{"formula": "TaSnSe4", "sg": "P2/m", "case": "sheet, 2 layers", "xc": "vdW-DF-C09", "cleavage energy E_cl [J/m2]": 0.40}
{"formula": "(001) SiGe surface", "sg": "C2/m", "case": "10.2 Å film, hydrogen-capped", "xc": "PBE", "z_max − z_min of the non-H nuclei in the slab [Å]": 8.677, "closest contact distance among atoms other than hydrogen [Å]": 2.368}
{"formula": "LaYTa2O8", "sg": "C2", "xc": "MACE-MPA-0+D3(BJ) (machine-learned potential)", "formation energy per atom [eV/atom]": -3.47}
{"formula": "ScAlAs₂", "sg": "R3̄m", "xc": "rSCAN", "remark": "doubtful: it includes the strain energy of another functional's geometry", "formation energy per atom [eV/atom]": -0.86}
{"formula": "1T-TiSe₂", "sg": "P3̄m1", "case": "two-dimensional crystal, 5 layers", "xc": "r2SCAN+D3(BJ)", "cleavage energy E_cl [J/m2]": 0.43}
{"formula": "MgZnSn₂O₆", "sg": "R3", "xc": "PBE", "cell volume per atom [Å3/atom]": 11.8}
{"formula": "WMoC₂", "sg": "Pmm2", "case": "neutral point defect Cᵢ, 32-atom cell", "xc": "r2SCAN+SOC", "average DOS within approximately ±0.4 eV of the Fermi level [states/eV per atom]": 0.189}
{"formula": "Ga₃P₂As", "sg": "P4̄m2", "case": "neutral point defect Va_{Ga} (site 3 of 4), 24-atom cell, from the pure elements", "xc": "PBE+D3(BJ)", "remark": "doubtful: it includes the strain energy of another functional's geometry", "defect formation enthalpy ΔH_f [eV]": 4.19}
{"formula": "CdHgS₂", "sg": "Pmn2₁", "xc": "Stillinger-Weber (force field)", "cell volume per atom [Å3/atom]": 25.0}
{"formula": "Nb₂Si₃C₅", "sg": "Cm", "case": "neutral point defect Va_{Si} (site 2 of 2), 30-atom cell, from the pure elements", "xc": "LDA", "remark": "doubtful: it includes the strain energy of another functional's geometry", "defect formation enthalpy ΔH_f [eV]": 2.15}
{"formula": "Ga3ScAl2N6", "sg": "P31m", "case": "(10-10) surface, 14.5 Å film", "xc": "PBEsol", "avg. NN distance r_NN [Å]": 1.895, "separation of the film's two opposite outermost atomic planes [Å]": 13.12, "minimum interatomic distance [Å]": 1.791}
{"formula": "Cu2InAl3", "sg": "Fmm2", "case": "neutral In-on-Cu antisite, 36-atom cell, from the pure elements", "xc": "PBE", "remark": "doubtful", "defect formation enthalpy ΔH_f [eV]": 1.53}
{"formula": "Sb2InP3", "sg": "P-6m2", "case": "(11-20) surface, 7.0 Å film", "xc": "PBE", "average DOS within approximately ±0.2 eV of the Fermi level [states/eV per atom]": 0.301}
{"formula": "Sb₃GaSe₄Te₂", "case": "two-dimensional crystal", "xc": "PBEsol", "remark": "doubtful", "ionization energy [eV]": 4.82}
{"formula": "(112̄0) AlBNSb surface", "sg": "R3m", "case": "10.2 Å film", "xc": "LDA", "workfunction [eV]": 4.28}
{"formula": "(110) Cs₂SnBr₂I₄ surface", "sg": "Imm2", "case": "13.7 Å film", "xc": "PBE", "ionization energy [eV]": 5.79}
{"formula": "zinc-blende GaAs", "sg": "F4̄3m", "case": "point defect N_{As}, 1 in 16", "xc": "PET-OMat-S+D3(BJ) (machine-learned potential)", "substitutional energy [eV]": 0.56}
{"formula": "ZrTiO₄", "sg": "Pmmm", "xc": "r2SCAN", "remark": "doubtful", "formation energy per atom [eV/atom]": -3.49, "measured": "ZrTiO4 (Pbcn): formation enthalpy -2024.1 kJ/mol (298 K)"}
{"formula": "(010) Y₂HfSiO₇ surface", "sg": "Cm", "case": "13.8 Å film", "xc": "PBEsol", "surface energy per unit area [J/m2]": 1.18}
{"formula": "CoCu", "sg": "P-3m1", "case": "(10-10) surface, 6.5 Å film", "xc": "MEAM (force field)", "surface energy per unit area [J/m2]": 1.59}
{"formula": "CaIn₂Si₂", "sg": "P4mm", "case": "point defect Pb_{In} (site 1 of 2), 12.5% Pb", "xc": "PBE", "average DOS within approximately ±0.4 eV of the Fermi level [states/eV per atom]": 0.201}
{"formula": "1T-SnS₂", "case": "two-dimensional crystal, 2 layers", "xc": "PBE+D3(BJ)", "cleavage energy E_cl [J/m2]": 0.33}
{"formula": "Li₃Al₂GaO₆", "sg": "C2/m", "xc": "PBE", "formation energy per atom [eV/atom]": -2.59}
{"formula": "Sn₂Si₄CGe₅", "sg": "P1", "case": "neutral point defect Snᵢ, 24-atom cell", "xc": "LDA", "calculated HOMO-LUMO gap [eV]": 0.032}
{"formula": "W2Mo2S7Se", "sg": "P3m1", "case": "V substituting for Mo (next to 3 S and 3 Se), 16.7% V", "xc": "PBE+D3(BJ)", "calculated largest gap near E_F [eV]": 0.416, "calculated HOMO-LUMO gap [eV]": 0.000}
{"formula": "hexagonal diamond (C)", "xc": "MACE-MPA-0+D3(BJ) (machine-learned potential)", "cell volume per atom [Å3/atom]": 5.7, "measured": "volume 5.66 Å³/atom (diffraction)"}
{"formula": "Nb₂AlC MAX phase", "sg": "P6₃/mmc", "case": "point defect Ge_{Al}, 1 in 8", "xc": "PBEsol", "remark": "doubtful: it includes the strain energy of another functional's geometry", "substitutional energy [eV]": -0.06}
{"formula": "AlGaB₄N₆", "sg": "Pm", "xc": "HSE03", "calculated largest gap near E_F [eV]": 3.881, "calculated HOMO-LUMO gap [eV]": 3.881}
{"formula": "GeS", "case": "two-dimensional crystal", "xc": "r2SCAN", "cell parameter a [Å]": 3.534, "cell parameter along the b axis [Å]": 4.696, "thickness between the outermost atoms [Å]": 2.605}
{"formula": "Ge₂PbC₃", "sg": "P3m1", "case": "two-dimensional crystal, 1 layer", "xc": "LDA", "remark": "doubtful", "workfunction [eV]": 4.34}
{"formula": "Ga2S2Te", "sg": "I41md", "case": "neutral Te vacancy, 40-atom cell, from the pure elements", "xc": "PET-MAD-S 1.6 (machine-learned potential)", "defect formation enthalpy ΔH_f [eV]": 2.48}
{"formula": "CuTi₂S₄", "sg": "I4₁/amd", "case": "point defect Fe_{Cu}, 1 in 4", "xc": "LDA", "average DOS within approximately ±0.4 eV of the Fermi level [states/eV per atom]": 0.605, "spin polarisation of the electronic states near the Fermi level [%]": -25.24, "net μ_spin per cell [Bohr magnetons]": 2.356, "maximum local spin moment [Bohr magnetons]": 2.808}